| crystal | space group | case | functional | remark | result | lab value |
|---|---|---|---|---|---|---|
| wurtzite AlP | P63mc | - | revPBE+D3(BJ) | - | lowest optical phonon at the zone centre (negative if imaginary) 94.90 cm⁻¹; mean electronic relative permittivity 8.052 | AlP (F-43m): electronic permittivity = 7.54 |
| TiCo | Pm-3m | -4.5% biaxial strain in the (001) plane | PBEsol | doubtful | lowest optical phonon at the zone centre (negative if imaginary) 225.3 cm⁻¹ | - |
| MgNaSb | P4/nmm | - | PET-OMat-S (machine-learned potential) | - | lowest optical phonon at the zone centre (negative if imaginary) 71.29 cm⁻¹ | - |
| Na4I3Cl | Pm-3m | - | PBE | - | lowest optical phonon at the zone centre (negative if imaginary) -75.23 cm⁻¹ | - |
| Cs2TeCl3Br3 | R3m | - | PET-OMAD-S+D3(BJ) (machine-learned potential) | - | lowest optical phonon at the zone centre (negative if imaginary) 38.07 cm⁻¹ | - |
| Na₄O₉P₂Ti | Cmme | [001] axis strained uniaxially by -1% | PET-OMAD-S (machine-learned potential) | - | lowest optical phonon at the zone centre (negative if imaginary) -112.0 cm⁻¹ | - |
| PbCdSeTe | R3m | +1.6% uniaxial strain along [0001] | PET-OMat-S (machine-learned potential) | - | lowest optical phonon at the zone centre (negative if imaginary) 43.23 cm⁻¹ | - |
| coesite (silicon(IV) oxide) | - | (001) plane strained biaxially by -4.5% | MACE-MPA-0 (machine-learned potential) | - | lowest optical phonon at the zone centre (negative if imaginary) 86.98 cm⁻¹ | - |